DFT results

We ran DFT-PBE on BaHCl [P4/nmm] (remark: doubtful: it includes the strain energy of another functional's geometry) and found that its formation enthalpy is -1.6 eV per atom.
We ran DFT-PBE on Al₃FeCo₂Ni₂ [I4mm, tetragonal] and found that its electronic DOS in a window of about ±0.4 eV centered on the Fermi energy is 0.579 states/eV per atom, its spin polarisation near the Fermi level is -21.48 % and its largest on-site spin moment is 2.792 μ_B.
We ran DFT-r2SCAN on wurtz-stannite Cu₂MnSiS₄ and found that its magnetization M is 0.6 μB/atom.
We ran DFT-PBE on ordered InBr₀.₇₅Cl₀.₂₅ [Cm, monoclinic] and found that its orientationally averaged effective hole mass (harmonic average) is 0.423 mₑ, its Voigt–Reuss–Hill shear modulus is 5.52 GPa, its Young's modulus E in the Hill approximation is 14.10 GPa, its maximum zone-centre vibrational frequency of the computational cell is 119.0 cm⁻¹, its energy of mixing ΔE_mix (reference states: InBr and InCl, both in space group Cmcm) is 2.637 meV per atom and its polycrystalline Poisson's ratio ν (Hill average) is 0.279.
We ran r2SCAN+rVV10 on the (111) surface of gray tin (tin) (hydrogen-terminated film, 11.3 Å thick) and found that its electron affinity is 4.4 eV.
When AgP2BiSe6 [R-3] is calculated with r2SCAN+D3(BJ), the lattice constant a is 6.662 angstrom, the unit-cell parameter c is 39.96 angstrom, the ρ is 5.530 g cm⁻³, the nearest-neighbor distance averaged over all atoms is 2.325 angstrom and the average layer spacing d_avg is 6.660 angstrom. Experimentally, it has a = 6.652, c = 39.615 Å (single crystal, 298 K, single-crystal X-ray diffraction).
We ran optB88-vdW on Li₃Ga₂ [R-3m, rhombohedral] and found that its electronic DOS in a window of about ±0.4 eV centered on the Fermi energy is 0.186 states/eV per atom.
When the CaCd₂As₂(11-20) surface [P-3m1, trigonal] (8.9 Å thin film) is calculated with PBE+D3(BJ), the IP is 4.3 eV.